DFT results

[DFT-LDA] BaCuSF (barium copper sulfur fluoride) in #129: volume = 17.6 Å³/atom
[SevenNet-l3i5 (machine-learned potential)] NdPt5 in #191, +2% [0001] uniaxial strain: volume = 19.0 Å³/atom; vs experiment: unstrained NdPt5 (P6/mmm): volume 18.12 Å³/atom (diffraction)